According to DFT (r2SCAN), Zr₂As₃Se (space group P4mm) has a bulk modulus K of 116 GPa. According to DFT (r2SCAN), InZn₃Pd₂ (space group P6/mmm) has a magnitude of C_Q(Zn) of 24.6 MHz, a highest pure quadrupole resonance frequency of zinc of 7.38 MHz, an electric field gradient (EFG) V_zz at indium nuclei of 15.1 ×10²¹ V/m², an electric field gradient asymmetry η at the indium nucleus of 0.00, a magnitude of C_Q(In) of 282 MHz and a highest pure quadrupole resonance frequency of indium of 46.9 MHz. According to DFT (r2SCAN), Eu₂Ca₂P₂O (space group I4/mmm) has a net spin moment of 2.00 μ_B/atom. According to DFT (r2SCAN), Pt₃PdRh₂ (space group P4/mmm) has a bare conduction-electron plasma energy E_p of 6.47 eV, a minimum Drude plasma frequency over polarization directions of 5.82 eV, a Q_LSP (−ε′/ε″) at 633 nm of 1.1, a solar absorptance of an opaque sample of 18 %, a fraction of daylight transmitted by a 10-nm-thick film of 15 % and a spectral extent of optical hyperbolicity of 0.00 eV. According to r2SCAN shifted to the HSE06 gap, UZnSr₂O₆ (space group P2₁/c) has a static refractive index n(0) of 2.01, an electronic dielectric constant of 4.03, a RI at 589 nm of 2.05, a long-wavelength refractive-index anisotropy of 0.013, an optical birefringence at 589 nm of 0.014 and an Abbe number of 32. At the DFT (r2SCAN) level, V3Ru2Pt3 (space group Immm) shows an elastic modulus c11 of 352 GPa, an elastic modulus c12 of 195 GPa, an elastic modulus c13 of 182 GPa, an elastic modulus c22 of 316 GPa, an elastic modulus c23 of 183 GPa and an elastic modulus c33 of 322 GPa. According to DFT (r2SCAN), Y3Co3Ru (space group Cmcm) has a mean Bader basin volume V_Bader of Y of 16.5 Å3, a mean Bader basin volume V_Bader of Co of 19.7 Å3 and a mean Bader basin volume V_Bader of Ru of 24.7 Å3. At the DFT (r2SCAN) level, NpY₂La₃N₆ (space group C2/m) shows a mean Bader basin volume V_Bader of La of 19.6 Å3, a mean Bader basin volume V_Bader of Y of 13.7 Å3, a mean Bader basin volume V_Bader of Np of 17.4 Å3 and a mean Bader basin volume V_Bader of N of 15.7 Å3. According to DFT (r2SCAN), Fe₆CrGe (space group P4/mmm) has a mean Bader charge on chromium atoms of 0.55 e, a mean Bader charge on iron atoms of -0.03 e and a mean Bader charge on germanium atoms of -0.38 e. According to r2SCAN+rVV10, Ge3TeSe2 (space group P3m1) has a G-modulus of 27.3 GPa, a Young modulus of 66.8 GPa, a negative ratio of transverse to axial strain of 0.22, a theoretical density of 5.75 g/cm3, a bulk modulus of elasticity of 35.3 GPa and a universal anisotropy of 3.2. At the DFT (r2SCAN) level, CuPd₆Nb (space group P4/mmm) shows a volume-normalised absorption cross-section of a small spherical particle in water over 400–700 nm of 9.0 μm²/μm³ and a volume-normalised absorption cross-section of a small spherical particle in water over 700–1350 nm of 2.9 μm²/μm³. At the DFT (r2SCAN) level, SnRhDy (space group P6̄2m) shows a nearest-neighbour bond length d(Rh–Sn) of 2.74 angstrom and a nearest-neighbour bond length d(Dy–Rh) of 2.97 angstrom. At the r2SCAN+U level, Co₅Li₇O₁₂ (space group P1̄) shows a nearest-neighbour bond length d(Co–O) of 1.83 angstrom and a nearest-neighbour bond length d(Li–O) of 1.99 angstrom. At the DFT (r2SCAN) level, MoRh6Zn5 (space group Cmmm) shows a bare conduction-electron plasma energy E_p of 3.29 eV, a minimum Drude plasma frequency over polarization directions of 2.84 eV, a lowest bulk plasmon energy of 14.09 eV, a solar absorptance of an opaque sample of 40 %, a fraction of daylight transmitted by a 10-nm-thick film of 14 % and a spectral extent of optical hyperbolicity of 0.00 eV. At the DFT (r2SCAN) level, Zn₆AgSc₂ (space group P6/mmm) shows an average volume per atom of 16.5 Å³ per atom. At the r2SCAN+U+rVV10 level, FeF₆ (space group C2/c) shows a net spin moment of 0.57 μ_B/atom. According to DFT (r2SCAN), ZnAuZrMg (space group F4̄3m) has a bare conduction-electron plasma energy E_p of 4.90 eV, a lowest bulk plasmon energy of 13.13 eV, an interband threshold energy E_ib of 0.32 eV, a Q_LSP (−ε′/ε″) at 633 nm of 0.10, a solar absorptance of an opaque sample of 45 % and a fraction of daylight transmitted by a 10-nm-thick film of 30 %. At the DFT (r2SCAN) level, GaMnFe₂ (space group P4/mmm) shows an absorptive part of the interband relative permittivity at 0.5 eV of 55, an absorptive part of the interband relative permittivity at 0.75 eV of 57, an absorptive part of the interband relative permittivity at 1 eV of 60, an absorptive part of the interband relative permittivity at 1.25 eV of 40, an absorptive part of the interband relative permittivity at 1.5 eV of 32 and an absorptive part of the interband relative permittivity at 2 eV of 21. According to r2SCAN+U, MoMgRbF₆ (space group Imma) has a ΔE_f of -3.23 eV atom⁻¹. According to r2SCAN+rVV10, La6Ge2SbTe3 (space group C2/m) has a computed energy gap of 0.00 eV. At the hybrid DFT (HSE06) level, TaSnTi₂O₈ (space group Cmmm) shows a max. abs. magnetic moment per Ti atom (within atomic spheres) of 0.34 μB. At the DFT (r2SCAN) level, Tm₅B₂O₆F₉ (space group C2/c) shows an electron m* (∥ a) of 0.83 m_0, an electron effective mass along the b axis of 0.94 m_0 and an electron effective mass perpendicular to the ab plane of 1.1 m_0. At the DFT (r2SCAN) level, SnCoTi₁₀Sb₄ (space group I422) shows an elastic modulus c11 of 242 GPa, an elastic modulus c12 of 95.9 GPa, an elastic modulus c13 of 64.6 GPa, an elastic modulus c33 of 208 GPa, an elastic modulus c44 of 52.1 GPa and an elastic modulus c66 of 88.1 GPa. According to DFT (r2SCAN), BeK₂Si₄O₁₀ (space group P2₁/c) has a m* of holes at 11° from the a-axis of 16 m_0, a m_h* (11° from c*) of 22 m_0 and a b-axis hole effective mass of 46 m_0. According to r2SCAN+rVV10, FrRbAg2Te2 (space group P-3m1) has a number of electrons in occupied 4p states per Rb atom of 6.0, a centre of gravity of the occupied Rb 4p states with respect to the top of the valence band of -11.51 eV, a number of electrons in occupied 4d states per Ag atom of 9.9, a centre of gravity of the occupied Ag 4d states with respect to the top of the valence band of -4.23 eV, a number of electrons in occupied 5s states per Te atom of 1.8 and a centre of gravity of the occupied Te 5s states with respect to the top of the valence band of -10.86 eV. According to r2SCAN+rVV10, Ag₈GeTe₆ (space group P1) has an energy above the convex hull of 14 meV per atom, a cohesive energy of 3.02 eV atom⁻¹, a theoretical density of 7.24 g/cm3 and a SOC-corrected formation energy of -0.055 eV atom⁻¹. In the lab, Ag8GeTe6 (F-43m) shows a formation enthalpy of -217.5 kJ/mol (EMF with solid Ag+ electrolyte). In the lab, Ag8GeTe6 (γ, cubic, F-43m) shows a density of 7.304 g/cm³ (X-ray density). At the DFT (r2SCAN) level, V5Sb4 (space group I4/m) shows a bulk modulus K of 63 GPa. At the hybrid DFT (HSE06) level, IrAg₃Br₇ (space group Cm) shows a computed smallest direct band-gap energy E_g,dir of 0.33 eV. At the DFT (r2SCAN) level, Rb₂BiMoO₈P (space group Ibca) shows an average electron effective mass of 4.00 m_0. At the DFT (r2SCAN) level, Ag₄Mg₅Sc (space group P4/mmm) shows a Sc local moment of 0.35 μB. At the DFT (r2SCAN) level, La3RhIn2Al3 (space group P-62m) shows an optical reflectivity R at 450 nm of 50 %, an optical reflectivity R at 550 nm of 52 %, an optical reflectivity R at 633 nm of 52 % and an optical reflectivity R at 650 nm of 51 %. At the DFT (r2SCAN) level, RhSc₂B₆ (space group Pbam) shows an optical reflectivity R at 450 nm of 46 %, an optical reflectivity R at 550 nm of 45 %, an optical reflectivity R at 633 nm of 46 % and an optical reflectivity R at 650 nm of 46 %.